[r2SCAN meta-GGA] orthorhombic barium orthoplumbate (Ba2PbO4) (No. 55): volume = 17.9 A^3/atom; vs experiment: Ba2PbO4 (I4/mmm): volume = 17.53 Å³/atom (diffraction)
[PET-OMat-S (machine-learned potential)] rhombohedral Mo2V3 (No. 166), uniaxial strain ε = -2.25% along [0001]: volume = 14.3 A^3/atom